Calculated properties

## c-Zr3N4 (I-43d)
r2SCAN+rVV10 results
atomisation energy per atom: 7.14 eV/atom

## orthorhombic lithium metagermanate (Li$_2$GeO$_3$) (Cmc2$_1$)
B3LYP results
low-frequency dielectric constant: 7
experiment: static permittivity 9.5

## α-zirconium tungstate
vdW-DF3-opt2 results
bulk modulus B$_0$: 95 GPa
experiment: bulk modulus 104.3 GPa (0 K, resonant ultrasound)

## marcasite-type ruthenium diphosphide, with r2SCAN cell and atomic positions
QSGW results
calculated bandgap energy: 1.0 eV
experiment: optical gap 0.8 eV (300 K, direct)

## Cs5P5Se12 (P-4)
BLYP results
unit cell dimension a: 14.948 Å
length of lattice vector c: 8.051 Å
experiment: a = 13.968, c = 7.546 Å (292 K, diffraction)

## monoclinic Na$_2$In$_2$GeS$_6$ (Cc)
hybrid DFT (HSE06) results
calculated lowest direct bandgap: 3.45 eV
experiment: band gap 3.17 eV (powder, 298 K, UV-vis diffuse reflectance)

## monoclinic NaAsS$_2$ (P2$_1$/c)
OFR2 results
average volume per atom: 23 Å³ per atom
experiment: volume 23.13 Å³/atom (diffraction)

## Th3P4-type Nd$_3$Te$_4$
rev-vdW-DF2 results
average volume per atom: 30 Å³ per atom
experiment: volume 29.95 Å³/atom (diffraction)

## RbSn2Br5 (I4/mcm)
RPBE results
unit cell dimension a: 9.048 Å
length of lattice vector c: 16.201 Å
experiment: a = 8.433, c = 14.735 Å (tetragonal, (NH4)Pb2Br5 type, 295 K, neutron powder diffraction)

## rhombohedral BiI3 (R-3), on the r2SCAN+rVV10 structure
an optimally tuned hybrid with spin-orbit coupling results
calculated lowest direct bandgap: 2.34 eV
experiment: smallest direct gap 1.96 eV (single crystal, spectroscopic ellipsometry)

## Cs2ZnGe3S8 (P21/c)
vdW-DF3-opt2 results
remark: it relaxed far from the starting structure
average volume per atom: 27 Å³ per atom
experiment: volume 27.55 Å³/atom (293 K, diffraction)

## monoclinic molybdenum dioxide (P2$_1$/c)
PBE0 results
unit cell dimension a: 5.531 Å
unit-cell parameter b: 4.850 Å
length of lattice vector c: 5.622 Å
β: 119.66 degrees
experiment: a = 5.61, b = 4.85, c = 5.62 Å (monoclinic MoO2, powder, P21/c setting, XRD Rietveld refinement, on the paper's own axes)

## PdCrO2 (R-3m)
DFT (r2SCAN) results
unit cell dimension a: 2.920 Å
length of lattice vector c: 18.167 Å
experiment: a = 2.923, c = 18.093 Å (delafossite, 300 K, hexagonal setting, synchrotron X-ray powder diffraction)

## Ag3PO4 (P-43n)
B3LYP results
calculated lowest direct bandgap: 2.24 eV

## cubic GaV$_4$S$_8$ (F-43m)
MS2 results
net magnetic moment μ: 0.5 Bohr magnetons per atom
experiment: saturation moment per atom 0.062 μB

## monoclinic barium pentatitanate (BaTi$_5$O$_{11}$) (P2$_1$/c)
PBE+D3 results
low-frequency dielectric constant: 56
experiment: static permittivity 42 (monoclinic, ceramic, microwave frequency)